{"formula": "TiFeRhGe (titanium iron rhodium germanide)", "sg": "F-43m", "xc": "MACE-MPA-0 (machine-learned potential)", "atomic volume [Å^3/atom]": 13.3}
{"formula": "Mg₂PbCl₆ (magnesium lead chloride)", "sg": "P-31m", "case": "biaxial ε∥ = -1.5%, (0001) plane", "xc": "HSE06", "atomic volume [Å^3/atom]": 25.1}
{"formula": "InB₄P₃As₂", "sg": "R3m", "xc": "r²SCAN", "remark": "doubtful: it includes the strain energy of another functional's geometry", "formation enthalpy [eV/atom]": -0.09}
{"formula": "Li₂In₂SiS₆", "sg": "Cc", "xc": "r²SCAN+D3(BJ)-ATM", "atomic volume [Å^3/atom]": 21.8, "experiment": "volume 21.87 Å³/atom (296 K, diffraction)"}
{"formula": "BeFe₂Si (beryllium iron silicide)", "sg": "P4/mmm", "xc": "r²SCAN+SOC", "N(E) within ~0.2 eV of EF [states/eV per atom]": 0.736, "max. atomic spin moment ms [μB]": 0.735, "maximum on-site orbital magnetic moment (absolute value) [μB]": 0.027}
{"formula": "CaAg₂CuF₈ (calcium silver copper fluoride)", "sg": "I-4", "xc": "SevenNet-l3i5 (machine-learned potential)", "remark": "without LO-TO splitting", "highest optical phonon frequency at Γ [cm-1]": 475}
{"formula": "C₁₂H₁₆Cl₄N₂O₆Pt", "sg": "P-1", "case": "2 GPa", "xc": "HSE06+D3(BJ)", "atomic volume [Å^3/atom]": 10.0, "experiment": "C12H16Cl4N2O6Pt (P-1) at ambient pressure: volume 11.36 Å³/atom (173 K, diffraction)"}
{"formula": "Y2Pt", "sg": "Pnma", "case": "-1% biaxial strain in the (100) plane", "xc": "r²SCAN", "atomic volume [Å^3/atom]": 25.0}